DFT results

We ran r2SCAN on monoclinic Li₃Mn₂F₇ in C2/c and found that its largest on-site spin moment is 4.610 Bohr magnetons.
We ran PBE on rhombohedral ordered KTa₀.₅Nb₀.₅O₃ in R3m (remark: doubtful: it includes the strain energy of another functional's geometry) and found that its formation enthalpy is -2.6 eV atom⁻¹.
When Sr2HfTiO6 in P4/mmm (+1.2% uniaxial strain along [001]) is calculated with MACE-MPA-0+D3(BJ) (machine-learned potential), the volume per atom is 13 Å^3/atom.
When rhombohedral MnSbO₃ in R3m is calculated with PBEsol, the cell parameter a is 5.545 Å, the c is 7.042 Å, the calculated density is 5.970 g/cm^3, the avg. NN distance rNN is 1.969 Å, the shortest bond length from Sb to its first coordination sphere is 2.075 Å and the maximum first-shell Sb–neighbour separation r_max is 2.075 Å.
We ran PBE on cubic RuNiSi in F-43m and found that its elastic constant C11 is 203.9 GPa, its elastic constant C12 is 193.8 GPa and its elastic constant C44 is -4.62 GPa.
We ran GFN1-xTB (tight binding) on orthorhombic Al₃PAs₂ in Imm2 (remark: without LO-TO splitting) and found that its highest Γ-point phonon frequency is 404 1/cm.
We ran PBEsol on cubic Fe₅Co₃ in Im-3m ((111) biaxial strain, ε = +1.5%) and found that its calculated Eg is 0.0 eV.
We ran PBE on Y2MnNiO6 in P-6m2 and found that its largest on-site spin moment is 2.971 Bohr magnetons. In the lab, Y2MnNiO6 (P21/c) shows an ordered moment of 3.12 μB (for Mn, 10 K, neutron powder diffraction).